First-principles data

Task: estimate the HSE06 result for Fe4Al2O9 (P-3c1).
Answer: volume 9.5 Å³/atom

In experiments on Cr2ReO6 (P42/mnm), the volume is 10.22 Å³/atom (diffraction).
Task: estimate the r2SCAN+U result for tetragonal Cr₂ReO₆ (#136).
Answer: volume 10.3 Å³/atom

Q: What does r2SCAN give for monoclinic InRhTiO₅ (#9)?
A: The E_form is -2.04 eV/atom.

Task: estimate the HSE06 result for orthorhombic CaY₂S₄ (#65).
Answer: calculated minimum direct energy gap 1.25 eV

Q: What does PBEsol+DMFT at 600 K with a fixed double counting, paramagnetic give for orthorhombic Co₄GeSi (#55) (double counting: fixed, bands: pbesol, kelvin: 600)?
A: The DMFT spectral gap in the paramagnetic state is 0.0 eV, the largest dynamically screened local magnetic moment along a single axis in the paramagnetic phase (DMFT) is 1.50 μB and the max. local √⟨m_z²⟩ (DMFT) is 1.79 μB.

Q: What does r2SCAN give for triclinic Ba₅NiO₂ (#2)?
A: The E_form is -1.37 eV/atom.

Measurements on FeSi (P213) find a band gap of 0.05 eV (B20, at low temperature, approximate).
Task: estimate the r2SCAN result for naquite (iron monosilicide).
Answer: calculated energy band gap 0.00 eV

Q: What does r2SCAN give for cubic WMn₃C (#221)?
A: The bulk modulus B0 is 230 GPa.

Task: estimate the r2SCAN result for trigonal Ba₃Cu₂Ga (#156).
Answer: volume 36.8 Å³/atom

Task: estimate the r2SCAN+rVV10 result for orthorhombic FeCrTe₅ (#63).
Answer: volume 28.2 Å³/atom

Task: estimate the r2SCAN result for orthorhombic Y₃Co₁₃Al₂ (#65).
Answer: magnetic moment per atom 0.42 μB/atom

Task: estimate the r2SCAN+rVV10 result for trigonal CoC₄ (#164).
Answer: density 4.53 g/cm^3, decomposition energy ΔEd (compound minus competing phases) 296 meV/atom, E_coh per atom 6.87 eV/atom and D(EF) 0.10 per eV per atom